Simulation summary

optB86b-vdW run on trigonal Pb2HgBr6 [P-31m] finished: formation enthalpy = -0.7 eV/atom
DFT (r2SCAN) run on monoclinic SrCa2(O2)3 [C2] finished: formation enthalpy = -2.1 eV/atom
DFT (r2SCAN) run on monoclinic Na2TiO3 [C2/m] finished: formation enthalpy = -2.7 eV/atom [expt.: Na2TiO3 (phase not stated): formation enthalpy -1591.2 kJ/mol (298 K)]
DFT (r2SCAN) run on triclinic Lu3InZr2F20 [P1] finished: formation enthalpy = -4.0 eV/atom
DFT (r2SCAN) run on orthorhombic HfGe [Cmcm] finished: formation enthalpy = -0.7 eV/atom
r²SCAN+D4 run on CrVO4-type gallium phosphate finished: formation enthalpy = -2.3 eV/atom [expt.: GaPO4 (trigonal, P3121): formation enthalpy -1413 kJ/mol, or -2.441 eV/atom]
r²SCAN+U run on cubic Ba2CoWO6 [Fm-3m] finished: formation enthalpy = -2.6 eV/atom
DFT (PBE) run on KTl2 [Imma] finished: formation enthalpy = -0.1 eV/atom
hybrid DFT (HSE06) run on monoclinic GaPN2 [Cc] finished: formation enthalpy = -0.4 eV/atom
DFT (r2SCAN) run on orthorhombic SnSe (tin selenide) [Pmn21] finished: formation enthalpy = -0.4 eV/atom [expt.: SnSe (Pnma): formation enthalpy -92 kJ/mol (298 K)]
HSE06+D3 run on TlCrS2 [R3m] finished: formation enthalpy = -0.9 eV/atom
DFT (PBEsol) run on monoclinic Ag4TeSeS6 [Pm] finished: formation enthalpy = 0.0 eV/atom
r²SCAN+rVV10 run on trigonal Cd2Ru(CN)6 (cadmium hexacyanoruthenate(II)) [P-31m] finished: formation enthalpy = 0.1 eV/atom
DFT (r2SCAN) run on tetragonal DyBi2O4I [P4/mmm] finished: formation enthalpy = -2.1 eV/atom
r²SCAN+rVV10 run on cubic Cs2Te (cesium telluride) [Fm-3m] finished: formation enthalpy = -1.2 eV/atom [expt.: Cs2Te (Pnma): formation enthalpy -363 kJ/mol (at 298.15 K, by solution calorimetry)]
r²SCAN+rVV10 run on Cs2Te2 [Immm] finished: formation enthalpy = -1.0 eV/atom
DFT (r2SCAN) run on orthorhombic SrZnNBr [Cmcm] finished: formation enthalpy = -1.2 eV/atom
DFT (r2SCAN) run on trigonal Li2CaTe2 [P-3m1] finished: formation enthalpy = -1.5 eV/atom
r²SCAN+rVV10 run on orthorhombic TiOBr2 (titanyl bromide) [Imm2] finished: formation enthalpy = -2.0 eV/atom
DFT (r2SCAN) run on cubic LiPd3In [Pm-3m] finished: formation enthalpy = -0.1 eV/atom
optB86b-vdW run on orthorhombic thallium fluoride [Pbcm] finished: formation enthalpy = -1.8 eV/atom [expt.: formation enthalpy -325 kJ/mol, or -1.68 eV/atom (298 K)]
DFT (r2SCAN) run on tetragonal TmRh4Al [I4/mmm] finished: formation enthalpy = -0.8 eV/atom
DFT (r2SCAN) run on cubic Sc2IrAu [Fm-3m] finished: formation enthalpy = -0.9 eV/atom
r²SCAN+rVV10 run on trigonal Cs2ThCl6 [P-3m1] finished: formation enthalpy = -2.6 eV/atom [expt.: formation enthalpy -508.7 kcal/mol (298 K, solution calorimetry)]